First-principles data

According to r²SCAN, PrRh3Ge7 [P4bm, #100] has a V/N of 17.7 Å^3/atom.
At the r2SCAN+rVV10 level, the (110) surface of LiPtAl2 [Fm-3m] shows a specific surface energy of 1.47 J/m^2.
According to PBEsol, AlN: AlN with 1 Sc and 2 H added, and 1 Al removed, in charge state +2, structure ce5af5 has an E − E_initial of 0.18 eV.
At the r2SCAN+rVV10 level, AgBiCr2O8 [I-4, #82] shows a heat of formation of -1.58 eV atom⁻¹.
According to r2SCAN+rVV10, TlCaI3 [Cmcm, #63] has a heat of formation of -1.06 eV atom⁻¹.
According to r2SCAN+rVV10, SrCoN [Cmcm] has a heat of formation of -0.58 eV atom⁻¹.
At the r²SCAN level, TlSn2F5 [P21/m] shows a m_h* along the heaviest direction of 6.26 m₀, a separation ΔE between the top valence band and the next lower band at the hole band edge of 0.78 eV, a minimum energy separation to the next conduction band for states near the CBM of 0.00 eV, a smallest energy separation to the next band among states near the valence band maximum of 0.50 eV, a splitting between the spin-up and spin-down conduction band minima of 0.00 eV and an abs(E_v↑ − E_v↓) of 0.00 eV.
At the DD-r2SCANH with spin-orbit coupling level, LaLuAl2O6 [Pmn21, #31] shows a DD-r²SCANH direct–fundamental gap difference E_g,dir − E_g of 0.00 eV.
At the r²SCAN level, CsTcO4 [Pnma, #62] shows a hole self-trapping energy of 1.03 eV and a self-trapped hole (STH) level above E_v of 2.41 eV.
At the r2SCAN+rVV10 level, Ra2Ir [Fm-3m, #225] shows a total magnetic moment per atom of 0.00 μB/atom.
At the r2SCAN+rVV10 level, ThPt3B [P4mm, #99] shows a heat of formation of -0.99 eV atom⁻¹.
At the GGA-PBE level, K3Cu4Se4 [P2/m] shows a heat of formation of -0.63 eV atom⁻¹.
At the r2SCAN+rVV10 level, CdAlAsSe [R3m, #160] shows a V/N of 25.1 Å^3/atom.
At the HSE (33% exact exchange) defect and phase energies in mass action level, Li-doped ZnSe (10^17.7 cm⁻³) grown at 1000 °C with an anion share of 0.95 shows a dopant supersaturation of -0.719 eV.
According to optB86b-vdW, Sc2SiI2 [R-3m, #166] has a total magnetic moment per atom of 0.00 μB/atom.
At the PBEsol level, TiN: the TiN(001) surface with 1 N, 1 O and 2 H added, structure 604ddc shows an E − E_initial of -3.38 eV.
According to r²SCAN, Ni3Ag2Ge [P-1, #2] has a total magnetic moment per atom of 0.00 μB/atom.
At the r2SCAN+rVV10 level, Ti6CCl12 [R-3, #148] shows a heat of formation of -1.88 eV atom⁻¹.
According to r2SCAN+rVV10, CuSbTe2 [P63mc, #186] has a V/N of 28.0 Å^3/atom.
According to PBEsol, Si: silicon with 1 Ga, 1 N and 2 H added, and 1 Si removed, structure 912d5f has an E − E_initial of -0.19 eV.
According to HSE, tetragonal Sr2MgMoO6 has a computed minimum direct band gap of 3.58 eV. In experiments on it, the band gap is 2.7 eV (powder, diffuse reflectance).
According to r2SCAN+rVV10, cristobalite-type BAsO4 has a V/N of 11.2 Å^3/atom. In the lab, it shows a volume of 11.26 Å³/atom (diffraction).
According to r²SCAN, Heusler ScCu2Ga [Fm-3m] has a heat of formation of -0.40 eV atom⁻¹.
According to r²SCAN, LiAlTe2 [I-42d, #122] has a V/N of 30.2 Å^3/atom.